DFT results

Q: What does r2SCAN+D3(BJ) give for ScVO4 (C2/m)?
A: The calculated Eg is 2.61 eV.
Experiment gives ScVO4 (I41/amd) an optical gap of 3.49 eV (77 K, lowest band of the luminescence excitation spectrum).

Task: estimate the PET-OMat-S (machine-learned potential) result for NbVPt8 (Cmmm).
Answer: isotropic shear modulus μ (Hill approximation) 77.48 GPa, polycrystalline Young's modulus (Hill) 208.8 GPa, Poisson's ratio νH in the Hill approximation 0.348, aggregate compressional wave velocity VP 4.270 km/s, aggregate shear-wave velocity VS 2.063 km/s and Debye temperature derived from elastic moduli 276.6 K

Task: estimate the PET-OMAD-S (machine-learned potential) result for SrCuP (P-6m2).
Answer: volume 20.2 Å³ per atom

Q: What does DFT-r2SCAN give for Fe2CoNi (F222)?
A: The volume is 11.3 Å³ per atom.

Task: estimate the HSE06+D3 result for HfS3 (P21/m).
Answer: volume 20.6 Å³ per atom

Task: estimate the DFT-HSE06 result for VMoC2 (R3m) (with the lattice vectors of TiMoC2).
Answer: calculated Eg 0.00 eV

Task: estimate the DFT (LDA) result for Mg2GeO4 (Cmc2_1).
Answer: electron effective mass 0.33 m₀

Q: What does TASK give for Ti2TaNb3 (P3m1) (with the lattice vectors of Ti2TaW3)?
A: The DOS within ~0.2 eV of EF is 1.134 states/eV per atom.

Q: What does DFT-HSE06 give for YWO4 (Cmmm) (-2% isotropic strain within the (001) plane)?
A: The lowest optical-branch frequency at the BZ center (negative for an imaginary mode) is -63.96 cm-1.

Q: What does DFT-r2SCAN give for CdSe (Pmmn)?
A: The lowest optical-branch frequency at the BZ center (negative for an imaginary mode) is 25.13 cm-1, the Tr(κL)/3 at 300 K is 1.559 W/mK and the lattice thermal conductivity (κxx + κyy + κzz)/3 at 300 K with one isotope per element is 1.570 W/mK.
When CdSe (hexagonal, P63mc) is measured, the thermal conductivity is 0.09 W/(cm K).

Task: estimate the DFT-r2SCAN result for NbP2 (C2/m) (+0.5% biaxial strain in the (001) plane).
Answer: lowest optical-branch frequency at the BZ center (negative for an imaginary mode) 171.8 cm-1

Q: What does DFT-HSE06 give for Y2AgAuTe (P-6m2) (under 3 GPa)?
A: The calculated Eg is 0.00 eV.